Calculated properties

SevenNet-l3i5 (machine-learned potential) run on NbWGe2Si2 (#8), ε_biax = +1% in the (001) plane finished: energy relative to the unstrained structure = 2.604 meV per atom, average in-plane normal stress (+ tensile, − compressive) = 2.788 GPa
r2SCAN run on hexagonal Mg2Ni, under 15 GPa finished: volume = 14.3 Å³ per atom; vs experiment: Mg2Ni (P6222) at ambient pressure: volume = 17.25 Å³/atom (diffraction)
PBEsol run on CoNiSi2 (#31), using the PtNiSi2 cell parameters finished: mean density of states in a window of roughly ±0.2 eV centred on EF = 0.388 states/eV per atom
PET-OMat-S (machine-learned potential) run on TiTaNb2Ru8 (#160) finished: min. optical phonon freq. at Γ (imag. as negative) = -75.81 cm⁻¹
PBEsol run on SnHg3Se2Te2 (C2/m) finished: mean density of states in a window of roughly ±0.2 eV centred on EF = 0.239 states/eV per atom
LDA run on PbCdSSe (#123) finished: mean density of states in a window of roughly ±0.2 eV centred on EF = 0.164 states/eV per atom, Fermi-surface average of vF = 6.423 10⁵ m/s
PBEsol run on TaNbN2 (P-6m2), -3.6% biaxial strain in the (0001) plane, other dimensions held finished: mean density of states in a window of roughly ±0.2 eV centred on EF = 0.072 states/eV per atom, energy relative to the unstrained structure = 82.42 meV per atom, average in-plane normal stress (+ tensile, − compressive) = -36.71 GPa
PBE run on NaLiMn2O4 (P2), -3% uniaxial strain along [001] finished: net magnetization = 0.00 Bohr magnetons per atom
PBE run on GeLaYO4 (#107) (remark: doubtful) finished: me* = 0.70 m₀
PBE run on ordered AlAs0.75Sb0.25 (#160) finished: min. optical phonon freq. at Γ (imag. as negative) = 48.17 cm⁻¹
PBEsol run on ZnSnN2 (#187) finished: a = 3.630 angstrom, lattice parameter c = 4.487 angstrom, ρ = 6.877 g/cm^3, mean nearest-neighbour distance = 2.096 angstrom, shortest Zn nearest-neighbour distance = 2.096 angstrom, longest Zn–neighbour distance in the first coordination sphere = 2.243 angstrom
PBEsol run on ordered Sn0.2Ge0.2Si0.6 (#160), ε_biax = +1% in the (0001) plane finished: strain component in the direction normal to (0001) = -0.438 %
GFN1-xTB (tight binding) run on B4SbP3 (P-43m) finished: hole effective mass mh* harmonically averaged over directions = 0.200 m₀
PBEsol run on Ga2BAs3 (#156), ε_biax = -1% in the (0001) plane finished: volume = 19.3 Å³ per atom
GW (G0W0@PBE) run on Ruddlesden-Popper Ba2PbO4 (#139) finished: calculated bandgap = 2.15 eV; vs experiment: optical gap = 1.45 eV (from a Tauc plot, at an unstated temperature, by diffuse reflectance, on a powder)
PBE run on K4P3I3 (#8) finished: ρ = 2.159 g/cm^3, mean nearest-neighbour distance = 2.964 angstrom, a = 11.94 angstrom, unit-cell parameter b = 8.579 angstrom, lattice parameter c = 9.931 angstrom, conventional unit-cell parameter β = 107.7 °
LDA run on NaI (P63/mmc) (remark: doubtful: it includes the strain energy of another functional's geometry) finished: formation enthalpy = -1.47 eV/atom; vs experiment: NaI (Fm-3m): formation enthalpy = -288 kJ/mol (298 K)
r2SCAN run on MoSiO4 (#65), using the MoGeO4 cell parameters finished: max. atomic spin moment ms = 1.392 Bohr magnetons
PBE run on Ba2SrTi3O9 (#65), -2.4% [100] uniaxial strain finished: volume = 12.5 Å³ per atom
TPSS run on Na4CaCS (#187), [11-20]–[0001] shear strain: +4.5% (remark: doubtful) finished: mean density of states in a window of roughly ±0.2 eV centred on EF = 0.113 states/eV per atom
AM05 run on VSnS4 (Cmmm), at 1.5 GPa finished: mean density of states in a window of roughly ±0.2 eV centred on EF = 0.443 states/eV per atom, spin polarization around the Fermi energy = 59.14 %, max. atomic spin moment ms = 1.151 Bohr magnetons
PET-OMAD-S+D3(BJ) (machine-learned potential) run on ordered AlSe0.5S0.5 (#164) (remark: without LO-TO splitting) finished: highest phonon wavenumber at q = 0 (without LO–TO splitting) = 479 cm⁻¹
vdW-DF-cx run on RbCuMnN2 (#115) finished: net magnetization = 0.58 Bohr magnetons per atom
PBE0@PBE run on ordered ZnS0.1Se0.8Te0.1 (#8), ε_biax = -1% in the (001) plane finished: calculated smallest direct gap = 2.664 eV
vdW-DF-C09 run on cubic AgNbO3 finished: volume = 12.5 Å³ per atom; vs experiment: AgNbO3 (Pbcm): volume = 12.15 Å³/atom (292 K, diffraction)
PBE run on SiC (#156) finished: calculated bandgap = 1.75 eV; vs experiment: SiC (4H, P63mc): band gap = 3.2 eV (298 K)
SCAN run on AgLi2Sb (#225) finished: formation enthalpy = -0.43 eV/atom
PBE run on sphalerite (ZnS), under 3 GPa finished: calculated smallest direct gap = 2.183 eV; vs experiment: ZnS (sphalerite, F-43m) at ambient pressure: band gap = 3.54 eV (298 K)
r2SCAN run on TaNbRu5Co (#71) finished: mean density of states in a window of roughly ±0.2 eV centred on EF = 1.058 states/eV per atom
PET-OMat-S (machine-learned potential) run on Pd4Pt2Si3 (#38) finished: formation enthalpy = -0.71 eV/atom
r2SCAN run on BN (P-6m2) (remark: doubtful: it includes the strain energy of another functional's geometry) finished: energy difference ΔE with respect to the P63/mmc phase = -1.74 meV per atom
PBE run on Hf4C3N (Pm-3m) finished: volume = 12.3 Å³ per atom